Simulation summary

HSEsol gives ilmenite MgTiO3 a calculated band gap of 5.29 eV. In the lab, MgTiO3 (R-3) shows a band gap of 3.7 eV (geikielite).
DFT (LDA) gives alpha-TiO (C2/m) (+2% biaxial strain in the (001) plane, other dimensions held) an energy difference ΔE with respect to the unstrained lattice of 13.81 meV per atom and a mean in-plane stress (negative in compression) of 10.19 GPa.
DFT-PBE predicts that orthorhombic Ba2SrSn3O9 (Cmmm) has a ΔH_f of -2.16 eV/atom.
DFT-PBE predicts that rhombohedral Hf5Al2C3 (R-3m) (-3.6% [11-20] uniaxial strain) has a unit cell dimension c of 51.49 Å, a theoretical density of 10.49 g/cm3, an average nearest-neighbor distance ⟨d_NN⟩ of 2.387 Å, a shortest Hf–neighbor distance in the first coordination shell of 2.205 Å, a distance from hafnium to the furthest atom in its first coordination sphere of 2.361 Å and an average lateral strain of 0.706 %.
WC predicts that tetragonal ordered Cd0.25Hg0.75Te (P-4m2) has a volume of 34.8 A^3/atom.
PBE+U predicts that tetragonal GdNi4Sn2 (P4_2/mnm) has a largest local magnetic moment (spin contribution) of 6.950 Bohr magnetons.
DFT-PBEsol predicts that a sheet of ordered In0.5Ga0.5S0.25Se0.75 (in-plane ε_xx = ε_yy = +0.75%) (remark: doubtful) has an electron affinity χ of 4.33 eV.
DFT-PBEsol predicts that monoclinic Ni3Au4 (Cm) (non-spin-polarized) has a density of states within about 0.4 eV of the Fermi energy of 1.352 states/eV per atom and a relative energy E_rel (FM-initialized state taken as zero) of 7.90 meV per Ni atom.
MACE-MPA-0 (machine-learned potential) predicts that hexagonal La2O3 (+1.5% [1-100] uniaxial strain) has a wavenumber of the lowest-lying optical phonon at the Brillouin zone centre (negative if imaginary) of 89.74 cm^-1.
DFT-r2SCAN gives β-TaNO (P21/c) (-3.6% uniaxial strain along [001]) (remark: without LO-TO splitting) a highest phonon wavenumber at q = 0 (without LO–TO splitting) of 870 cm^-1. In the lab, unstrained TaNO (P21/c) shows a highest zone-centre phonon of 835 cm⁻¹ (powder, Raman at ambient conditions).
DFT-PBE predicts that tetragonal Cs3NbO8 (I-42m) has an effective mass of electrons of 1.93 mₑ.
DFT-PBEsol predicts that Sn2CO6 (C222) has an effective mass of electrons of 0.41 mₑ.
DFT-PBEsol gives orthorhombic GaAlNP (Pmm2) (biaxially strained by +2% in the (001) plane) a unit-cell edge length a of 3.558 Å, a b-axis length of 3.601 Å, a unit cell dimension c of 4.781 Å, a theoretical density of 3.841 g/cm3, an average nearest-neighbor distance ⟨d_NN⟩ of 2.077 Å and a shortest Ga–neighbor distance in the first coordination shell of 2.082 Å.
DFT-PBEsol gives Y2InN3 (P-3m1) an effective mass of electrons of 0.42 mₑ.
DFT-r2SCAN predicts that monoclinic ordered ZnS0.75Se0.25 (Pm) has a ΔH_f of -0.94 eV/atom.
DFT-PBEsol gives trigonal CsVMo2O8 (P-3m1) (under +1.5% shear between [11-20] and [0001]) an average nearest-neighbor distance ⟨d_NN⟩ of 1.893 Å, a shortest V–neighbor distance in the first coordination shell of 1.943 Å and a distance from vanadium to the furthest atom in its first coordination sphere of 1.951 Å.
DFT-r2SCAN predicts that trigonal MgGeN2 (P3m1) (biaxially strained by +1% in the (0001) plane) has an energy difference ΔE with respect to the unstrained lattice of 2.648 meV per atom and a mean in-plane stress (negative in compression) of 3.218 GPa.
DFT-PBE gives orthorhombic ordered Na0.5Li0.5NbO3 (Cmmm) a unit-cell edge length a of 7.717 Å, a b-axis length of 7.761 Å, a unit cell dimension c of 3.966 Å, a theoretical density of 4.358 g/cm3 and an average nearest-neighbor distance ⟨d_NN⟩ of 2.083 Å.
PBE+U gives orthorhombic SrTlMnO4 (P2_12_12_1) a unit-cell edge length a of 5.906 Å, a b-axis length of 7.653 Å and a unit cell dimension c of 10.09 Å.
DFT-HSE06 gives monoclinic Bi3SbTe6 (Pm) (+1.2% [100] uniaxial strain) a calculated E_g (direct) of 0.660 eV.
DFT-PBE predicts that trigonal Mo2NbN3 (P-3m1) (remark: doubtful: it includes the strain energy of another functional's geometry) has a ΔH_f of -0.34 eV/atom.
DFT (LDA) predicts that TiGe3O6 (P4/mmm) (remark: doubtful) has a hole conductivity effective mass (directional harmonic mean) of 0.390 mₑ.
DFT-PBEsol gives cubic NdMnO3 (Pm-3m) (remark: not the ground state) a magnetization M of 0.00 Bohr magnetons per atom.
DFT-PBE gives tetragonal La2ScTiO6 (P4/mmm) (at 4.5 GPa) a unit-cell edge length a of 5.630 Å, a unit cell dimension c of 3.987 Å, a theoretical density of 6.132 g/cm3, an average nearest-neighbor distance ⟨d_NN⟩ of 2.133 Å, a shortest O–neighbor distance in the first coordination shell of 1.943 Å and a distance from oxygen to the furthest atom in its first coordination sphere of 2.037 Å.